Benchmark for C10H9N3O2 (P21)

Volume. Calculations give 9.32 Å³/atom with r²SCAN+rVV10. In the lab it is 9.95 Å³/atom (298 K, diffraction).